Calculated properties

When InNp2Pd2 (P4/mbm, tetragonal) is calculated with GGA-PBEsol (remark: not the ground state), the net magnetic moment μ is 1.55 μ_B/atom. When the O3RuTi(010) surface (P2_1/m, monoclinic) (11.0 Å slab) is calculated with SOGGA (remark: doubtful: it includes the strain energy of another functional's geometry), the specific surface energy is 1.66 J m-2. When an As-for-P substitution (As_P) (next to 4 Sc, 4 Ti and 1 Zr) in P2ScTi2Zr (I4mm, tetragonal) (1 out of 10) is calculated with MACE-MPA-0 (machine-learned potential), the substitutional energy is 0.44 eV. We ran r2SCAN+rVV10 on the CrCsSe2(11-20) surface (R-3m, rhombohedral) (9.6 Å slab) and found that its maximum local spin moment is 3.202 Bohr magnetons. We ran DFT-LDA on the LaNNiSi(100) surface (P4/nmm, tetragonal) (7.6 Å slab) and found that its work function is 3.13 eV. We ran optB88-vdW on the Au2Zn4Zr3(001) surface (C2/m, monoclinic) (14.0 Å slab) (remark: doubtful: it includes the strain energy of another functional's geometry) and found that its specific surface energy is 1.66 J m-2. When C4Si3Ti (Cm, monoclinic) is calculated with r²SCAN (remark: doubtful), the electron effective mass is 0.72 m_0. When the AuTi4Zn(110) surface (P4/mmm, tetragonal) (6.4 Å slab) is calculated with HSE, the calculated energy band gap is 0.00 eV. We ran GGA-PBEsol on HgZn2STeSe (Cm) and found that its avg. distance from Se to its 4 NNs is 2.541 Å and its avg. distance from Te to its 4 NNs is 2.675 Å. We ran r²SCAN on ScCu3Ga2 (P63/mmc) and found that its cell length a is 4.133 Å and its c is 11.70 Å. We ran DFT-LDA on a neutral Sn vacancy (site 2 of 3) in Sn3Ge8C3 (Cm) (42-atom cell, from the pure elements) (remark: doubtful: it includes the strain energy of another functional's geometry) and found that its E_form is 1.91 eV. We ran r²SCAN on the (100) surface of Pt4Si (P4/nmm) (3.9 Å film) and found that its nearest-neighbor distance averaged over all atoms is 2.436 Å, its slab thickness d between the centres of the outermost atoms is 2.734 Å and its shortest interatomic contact is 2.381 Å. When BiInSe2 (R3m, rhombohedral) is calculated with HSEsol, the calculated energy band gap is 0.79 eV. When a Ge-for-In substitution (Ge_In) (site 3 of 4) in ordered InTe0.25S0.75 (Pm, monoclinic) (6.25% Ge doping) is calculated with r²SCAN, the calculated largest energy gap near the Fermi level is 0.483 eV and the calculated E_gap (HOMO-LUMO) is 0.287 eV. We ran DFT-LDA on a neutral Ni vacancy defect (Vac_Ni) (next to 6 Al and 4 Ni) in Al7CaNi5 (Imm2, orthorhombic) (26-atom supercell, referenced to the pure elements) (remark: doubtful: it includes the strain energy of another functional's geometry) and found that its E_form is 2.08 eV. When ordered AlP0.25As0.75 (P3m1, trigonal) is calculated with HSE, the cell length a is 3.973 Å, the c is 13.05 Å, the volumetric mass density is 3.384 g/cm^3, the nearest-neighbor distance averaged over all atoms is 2.424 Å and the shortest interatomic contact is 2.382 Å. We ran PET-MAD-S 1.6 (machine-learned potential) on Au2CuPd5 (I4/mmm, tetragonal) and found that its formation energy is -0.07 eV/atom. We ran GGA-PBEsol on the PdScY(001) surface (Pnma, orthorhombic) (16.6 Å slab) and found that its density of states within about 0.2 eV of the Fermi energy is 1.216 states/eV per atom. When the (110) surface of D03 Ta3W (Fm-3m) (9.2 Å film) is calculated with r²SCAN, the specific surface energy is 2.74 J m-2. We ran DD-PBE0 on a neutral F interstitial (F_i) in F6FrRu (R-3m, rhombohedral) (supercell size: 24 atoms) and found that its calculated largest energy gap near the Fermi level is 6.580 eV, its calculated E_gap (HOMO-LUMO) is 6.580 eV, its cell spin magnetic moment is 10 Bohr magnetons and its maximum local spin moment is 2.011 Bohr magnetons. When CrFe4MnPd4Pt2 (P-1, triclinic) is calculated with PET-OMat-S (machine-learned potential), the formation energy is -0.12 eV/atom. When AlNi4 (I4/m, tetragonal) is calculated with PET-OMat-S (machine-learned potential), the lowest zone-centre optic mode frequency (negative when imaginary) is 186.9 cm-1. When LuAu3 (Pmmn) is calculated with r²SCAN, the θ_D^el is 183.5 K. We ran GGA-PBEsol on P substituting for Se (next to 2 Cd and 2 Hg) in Cd2HgSe2Te (Cm) (1 in 12) and found that its substitutional energy is 1.45 eV. We ran MS-B86bl on Ta substituting for In in zinc-blende InP (F-43m) (1 in 16) (remark: doubtful: it includes the strain energy of another functional's geometry) and found that its substitutional energy is 1.63 eV. We ran r²SCAN on Sb4O7 (P-1) and found that its electron effective mass is 0.84 m_0. When a neutral Lu vacancy (5-fold site) in Lu4B3C4 (P2/m) (44-atom cell, from the pure elements) is calculated with HSE (remark: doubtful: it includes the strain energy of another functional's geometry), the E_form is 5.97 eV. When ZrSe3 (zirconium triselenide) (P2_1/m, monoclinic) is calculated with r2SCAN+D3(BJ), the volume per atom is 23.9 Å^3/atom. When ZrSe3 (P21/m) is measured, the volume is 23.74 Å³/atom (diffraction). When IrPt7 (Fm-3m, cubic) is calculated with r²SCAN, the density of states within about 0.4 eV of the Fermi energy is 1.445 states/eV per atom. When a free-standing 2D crystal of I2La2Pb (P-3m1, trigonal) (1-layer) is calculated with HISS+SOC, the ionization energy is 4.32 eV. When FeAsO4 (iron(III) arsenate) (C2, monoclinic) is calculated with r²SCAN, the maximum local spin moment is 3.893 Bohr magnetons. In experiments on FeAsO4 (P21/c), the ordered moment is 4.01 μB (for Fe, 4.2 K, time-of-flight neutron powder diffraction). We ran HSE on CsPrS2 (R-3m, rhombohedral) and found that its density of states within about 0.2 eV of the Fermi energy is 0.659 states/eV per atom, its spin polarization near E_F is 100 % and its maximum local spin moment is 2.031 Bohr magnetons.